N$_{8}$Si$_{6}$Sr (Imm2), [001]–[100] shear strain: +4.5% by PBE+D4 => calculated band gap E$_{g}$ 3.15 eV; vs experiment: unstrained N8Si6Sr (Imm2): band gap 3.6 eV (powder, diffuse reflectance edge)